[r2SCAN meta-GGA] YCoGa₂ (Cmcm): volume = 17 Å³ per atom
[r2SCAN+rVV10] Ta₄SiTe₄ (I4/mmm): volume = 32 Å³ per atom; vs lab value: Ta4SiTe4 (Pbam): volume 25.67 Å³/atom (diffraction)
[r2SCAN meta-GGA] Tm₂Cu₃Be (P6₃/mmc): volume = 16 Å³ per atom
[r2SCAN+U] Sr₄Mn₂Mo₂O₁₁ (P1): volume = 14 Å³ per atom
[r2SCAN meta-GGA] Li₂MgSi (F-43m): volume = 16 Å³ per atom
[r2SCAN meta-GGA] SrRuOF₄ (C2/c): volume = 16 Å³ per atom
[r2SCAN meta-GGA] Sr₇CaYFe (R-3m): volume = 49 Å³ per atom
[r2SCAN meta-GGA] ScAlF₆ (Fm-3m): volume = 14 Å³ per atom
[PBE+U] Cr2VWO8 (Immm): volume = 11 Å³ per atom
[HSEsol] vacancy-ordered double perovskite rubidium hexabromostannate: volume = 33 Å³ per atom
[r2SCAN+rVV10] BaNiF₆ (barium hexafluoronickelate(IV)) (R-3): volume = 13 Å³ per atom
[r2SCAN+rVV10] B1 lanthanum phosphide: volume = 28 Å³ per atom; vs lab value: volume 27.34 Å³/atom (diffraction)
[r2SCAN meta-GGA] Rb₄Au₇Sn₂ (R-3m): volume = 30 Å³ per atom; vs lab value: volume 29.88 Å³/atom (diffraction)
[r2SCAN meta-GGA] CaGeF₆ (P-31c): volume = 14 Å³ per atom
[r2SCAN meta-GGA] Li₁₈Ge₄O₁₇ (I-4): volume = 9 Å³ per atom
[r2SCAN+U] CsRbMo2F6 (F-43m): volume = 19 Å³ per atom